Computed values

Formula & Symmetry & System & Theory & Atomic volume [A^3/atom] & experiment \\
\hline
ILiO$_{3}$ & No. 173 & under 2.5 GPa pressure & AM05 & 12 & ILiO3 (P63) at ambient pressure: volume = 13.44 Å³/atom (diffraction) \\